First-principles data

Sc2VN3 [C2/m, no. 12]
functional: r²SCAN
shear modulus: 170 GPa
Young modulus: 407 GPa

CaCu5-type LaNi5 [P6/mmm, no. 191]
functional: r²SCAN
shear modulus: 62 GPa
Young modulus: 164 GPa
experiment: shear modulus = 62.34 GPa (polycrystal, 0 K, resonant ultrasound), Young's modulus = 162.8 GPa (0 K, resonant ultrasound)